First-principles data

Calculations on a sheet of Bi2Sb2SeS3Te2 with PBEsol yield a calculated VBM–CBM gap of 0.9 eV.

Calculations on NaCl-type indium monoarsenide with MACE-MPA-0 (machine-learned potential) yield an aggregate compressional wave velocity V$_P$ of 3.836 km/s, a transverse acoustic velocity v$_T$ in polycrystalline form of 1.998 km/s and a θ$_D$ from elastic constants of 232.7 K. As measured, InAs (F-43m) has a longitudinal speed of sound of 4.28 km/s and a transverse speed of sound of 2.35 km/s. As measured, InAs (zincblende, F-43m) has a Debye temperature of 251 K (0 K, from elastic constants).

With optB88-vdW, we obtain for a nanosheet of MoSeTe (remark: doubtful) an IP of 3.5 eV.

With r²SCAN+D3(BJ), we obtain for GaB$_3$As$_2$Sb$_2$ [P3m1, No. 156] (under 12 GPa) an electronic DOS in a window of about ±0.2 eV centered on the Fermi energy of 0.069 states/eV per atom.

With r2SCAN, we obtain for the zirconium titanium oxide Zr$_3$TiO$_8$ [Pmmm, No. 47] a lattice parameter a of 3.567 angstrom, a unit-cell parameter b of 5.025 angstrom, a cell length c of 7.079 angstrom, a density ρ of 5.883 g/cc and a mean NN distance of 2.143 angstrom.

Calculations on the strontium zirconium titanium oxide Sr$_2$ZrTiO$_6$ [Fm-3m, No. 225] with r²SCAN+rVV10 yield a calculated smallest valence-to-conduction band gap at the same k-point of 2.926 eV.

Calculations on GeSi$_2$O$_6$ [C222, No. 21] with PBEsol yield a longest Ge–X distance (X = first-shell neighbor) of 1.731 angstrom.

With PBE+U, we obtain for the calcium yttrium vanadium oxide Ca$_2$YV$_3$O$_8$ [P-1, No. 2] a maximum local spin moment of 1.860 μB.

With r2SCAN, we obtain for rock-salt magnesium monoxide a directional harmonic mean hole mass ⟨1/m$_h$*⟩⁻¹ of 0.894 m_e.

With PBEsol, we obtain for InGa$_2$PAs$_2$ [P3m1, No. 156] an E$_f$ of -0.3 eV atom⁻¹.

Calculations on SnSi2Ge3 [Imm2] with GFN1-xTB (tight binding) yield an arithmetic mean of the Voigt and Reuss shear moduli of 33.78 GPa and a Young's modulus (Voigt–Reuss–Hill average) of 88.07 GPa.

Calculations on cubic SrNbO$_3$ (+1% biaxial strain parallel to (001), zero out-of-plane strain) with PBE yield an electronic DOS in a window of about ±0.2 eV centered on the Fermi energy of 0.259 states/eV per atom, a strain energy of 3.054 meV per atom and an average in-plane stress (tensile positive) of 3.934 GPa.

With PBE, we obtain for the Ce-Au-Pd-Cu compound Ce$_4$AuPdCu$_2$ [Pmmm, No. 47] (under 2 GPa) a V/N of 21 Å³/atom.

With HSE06@PBE, we obtain for zirconium orthogermanate [P-4m2, No. 115] a calculated smallest valence-to-conduction band gap at the same k-point of 2.390 eV.

Calculations on InBiGaAlSb4 [Aem2] with r2SCAN yield a V/N of 34 Å³/atom.

Calculations on MgY2Te4 [P-6m2] with revPBE yield a directional harmonic mean hole mass ⟨1/m$_h$*⟩⁻¹ of 0.767 m_e.

With PBEsol, we obtain for Mg$_2$SSe [P3m1, No. 156] (ε_[0001] = -1%, uniaxial) a frequency of the lowest Γ-point optical mode (negative values denote imaginary frequencies) of 69.88 cm-1 and a direction-averaged optical dielectric constant of 4.438.

Calculations on the Zr-Ag-Au compound Zr$_3$Ag$_3$Au$_2$ [Pmm2, No. 25] with PET-OMat-S (machine-learned potential) yield an E$_f$ of -0.1 eV atom⁻¹.

With SCAN, we obtain for VW$_3$MoC$_4$N [Cm, No. 8] (uniaxial ε_[100] = +2.25%, ε$_⊥$ = 0) an electronic DOS in a window of about ±0.2 eV centered on the Fermi energy of 0.146 states/eV per atom.

With PBE, we obtain for FeCdGa4Bi4 [C222] (at 4.5 GPa) an electronic DOS in a window of about ±0.2 eV centered on the Fermi energy of 0.554 states/eV per atom.

Calculations on zinc germanium dinitride [R-3m, No. 166] (biaxial ε$_∥$ = +1%, (10-10) plane) with PET-OMAD-S (machine-learned potential) yield a V/N of 10 Å³/atom. In experiments on unstrained ZnGeN2 (Pna21), the volume is 11.40 Å³/atom (diffraction).

Calculations on Sn$_3$GePb$_2$ [Imm2, No. 44] with r2SCAN (remark: doubtful: it includes the strain energy of another functional's geometry) yield an E$_f$ of 0.1 eV atom⁻¹.

Calculations on hexagonal Mg$_2$Ni (uniaxial ε_[0001] = -3%, ε$_⊥$ = 0) with LDA yield an electronic DOS in a window of about ±0.4 eV centered on the Fermi energy of 0.428 states/eV per atom, a strain energy of 7.116 meV per atom and a longitudinal stress in uniaxial tension (+) or compression (−) of -4.806 GPa.

Calculations on Y2Pt2SiTe [R3m] with PBEsol (remark: doubtful) yield an electronic DOS in a window of about ±0.2 eV centered on the Fermi energy of 0.036 states/eV per atom.